{"compound": "PtN2", "space_group": "Pa-3", "system": "+1.6% biaxial strain in the (001) plane", "method": "PET-MAD-S 1.6 (machine-learned potential)", "volume [Å³ per atom]": 9.6}
{"compound": "tetragonal MgY2GeN4", "space_group": "I-42m, No. 121", "method": "vdW-DF-cx", "lowest zone-center optical phonon frequency (negative if imaginary) [cm⁻¹]": 160.1}
{"compound": "monoclinic SrPb2O2I2", "space_group": "C2/m, No. 12", "method": "rVV10", "elastic-constant Debye temperature TD [K]": 152.9}
{"compound": "tetragonal Sr3Sc2Li2O5Se2", "space_group": "I4/mmm, No. 139", "method": "vdW-DF-C09", "remark": "doubtful: it includes the strain energy of another functional's geometry", "enthalpy of formation [eV per atom]": -2.95}
{"compound": "Ni2AuZn3", "space_group": "P4/mmm", "method": "optB86b-vdW+SOC", "calculated Eg [eV]": 0.00}
{"compound": "rhombohedral SrTiO3", "space_group": "R-3, No. 148", "measured": "SrTiO3 (Pm-3m): volume 11.91 Å³/atom (diffraction)", "method": "r²SCAN+SOC", "volume [Å³ per atom]": 13.2}
{"compound": "cubic BaFeO3", "space_group": "Pm-3m, No. 221", "method": "OFR2", "density of states N(E) averaged over approximately EF ± 0.2 eV [states/eV per atom]": 0.228, "degree of spin polarisation around EF [%]": -20.71, "maximum local spin moment [μ_B]": 2.867}
{"compound": "orthorhombic Ti5Cr", "space_group": "Cmmm, No. 65", "method": "r2SCAN", "lattice parameter along the a axis [Å]": 4.524, "lattice parameter b [Å]": 13.93, "c [Å]": 3.080, "crystallographic density Dx [g/cm³]": 4.985, "nearest-neighbor distance averaged over all atoms [Å]": 2.618}